When PbLi₈GeO₈ (Amm2) is calculated with PBE (remark: doubtful), the reciprocal of the direction-averaged inverse hole effective mass is 1.375 m₀.
We ran PBE+D3(BJ) on Hg₂PI (R3m) (uniaxial strain ∥ [112̄0]: +1.2%) and found that its mean strain normal to the load axis is -0.442 %.
We ran PET-OMat-S (machine-learned potential) on wurtzite gallium nitride (uniaxial strain ∥ [112̄0]: +0.5%) (remark: without LO-TO splitting) and found that its highest-frequency Γ mode without LO–TO splitting is 669 cm-1. Measurements on unstrained GaN (P63mc) find a highest zone-centre phonon of 692 cm⁻¹ (300 K, inelastic x-ray scattering).
When Co₄GeSi₃ (R3) (sheared by +2.4% between the [0001] and [112̄0] axes) is calculated with PBEsol, the elastic strain energy is 2.227 meV/atom and the σ_shear is 2.730 GPa.